Calculated properties

* Pt2GeSi (space group P2_1/m): revTPSS electronic density of states near the Fermi level (within about 0.4 eV) 0.259 states/eV per atom
* nickel (Ni), (111)-oriented surface, 12.2 Å thick layer: WC net magnetization 0.66 μB/atom
* Ga6P3Sb2As (space group C2): GGA-PBE (remark: doubtful: the gap is so narrow that the bands may be inverted) hole effective mass (harmonic mean over directions) 0.061 mₑ
* hafnium tantalum nitride HfTaN2 (space group P-6m2), (11-20)-oriented surface, 4.6 Å thick layer: GGA-PBE electron work function 3.95 eV
* omega-phase hafnium, (0001)-oriented surface, 10.1 Å thick layer: MACE-MPA-0 (machine-learned potential) surface formation energy 1.87 J/m^2
* intermetallic NiIn2 (space group I4/mcm), (101)-oriented surface, 8.4 Å thick layer: r²SCAN (remark: doubtful: it includes the strain energy of another functional's geometry) surface formation energy 0.78 J/m^2
* intermetallic TiTaAl6 (space group P4/mmm), vanadium replacing Ti, +1% biaxial strain in the (001) plane, 1/4 doping: PET-OMAD-S (machine-learned potential) energy of substitution 0.70 eV
* Cd3HgSTeSe2 (space group Cm): PET-OMat-S+D3(BJ) (machine-learned potential) V/N 29.4 A^3/atom
* Y2AlSi2 (space group C2/m), As substituting for Si, 1 in 14: GGA-PBEsol electronic density of states near the Fermi level (within about 0.4 eV) 0.402 states/eV per atom
* Al4PAs3 (space group Amm2): GGA-PBEsol bulk modulus K 76 GPa
* WMoGe2Si2 (space group C2/m): GGA-PBEsol a-axis length 8.617 Å, unit cell dimension b 3.254 Å, c-axis length 6.507 Å, crystal density 9.451 g/cc, mean NN distance 2.628 Å, lattice parameter β (conventional cell) 112.0 degrees
* α-quartz GeO2 (space group P3221), (0001) surface, 11.3 Å film: r²SCAN (remark: doubtful: it includes the strain energy of another functional's geometry) surface formation energy 1.22 J/m^2
* calcium zinc nitride Ca2ZnN2 (space group I4/mmm): r²SCAN V/N 15.9 A^3/atom [measured: volume 16.26 Å³/atom (diffraction)]
* Fe4SeTe3 (space group Amm2), sheet, number of layers: 1: LDA (remark: doubtful) electronic density of states near the Fermi level (within about 0.2 eV) 0.679 states/eV per atom, spin polarisation of the electronic states near the Fermi level -33.85 %
* PbSnSTe (space group R3m), neutral S vacancy, 28-atom cell, from the pure elements: LDA E_form 2.17 eV
* InAlPAs (space group Pmm2): r²SCAN a-axis length 4.070 Å, unit cell dimension b 4.097 Å, c-axis length 5.793 Å